Simulation summary

HSE06 hybrid DFT gives L12 FePd3 in Pm-3m (at 10 GPa) a volume of 13.8 Å³ per atom.
HSE06 hybrid DFT gives Li2PbGeS3Se in Cm (+2% biaxial strain in the (010) plane) a theoretical band gap of 2.73 eV.
Measurements on unstrained KAsF6 (R-3) find a volume of 14.17 Å³/atom (291 K, diffraction). DFT-LDA gives KAsF6 in R-3, no. 148 (uniaxial strain ε = -1.5% along [0001]) a volume of 12.2 Å³ per atom.
HLE17 predicts that WCo in Pm-3m, no. 221 (remark: not the ground state) has a magnetic moment of 1.21 μB per atom.
r2SCAN meta-GGA predicts that CoTiSi in P-62m, no. 189 has a lattice constant a of 5.972 Å, a lattice constant c of 3.703 Å, a density of 5.875 g/cm³ and a mean distance to the nearest neighbour of 2.398 Å.
DFT-LDA gives TaCu2Al in P4/mmm (on the lattice of TaRh2Al) a theoretical band gap of 0.00 eV.
N12 gives NiZnO2 in Pmmm, no. 47 a formation energy of -0.97 eV per atom.
HSE06 hybrid DFT gives Ga3BP4 in R3m (+2% uniaxial strain along [0001]) a theoretical smallest direct gap of 1.645 eV.